DFT results

* β-gallium monosulfide (space group P6<sub>3</sub>/mmc, no. 194), atomically thin sheet, 2 ML: PBE+D3(BJ) VBM depth below vacuum 5.94 eV; vs experiment: GaS (P63/mmc): ionisation energy 6.5 eV (ultraviolet photoemission in ultrahigh vacuum)